compound  space group  theory  volume [Å³ per atom]  measured
cubic niobium nitride  Pm$\bar{3}$m, #221  MACE-MPA-0 (machine-learned potential)  13  NbN (Fm-3m): volume = 10.52 Å³/atom (diffraction)
monoclinic TiTa$_2$Si$_2$Ge$_4$  C2, #5  r2SCAN meta-GGA  15  -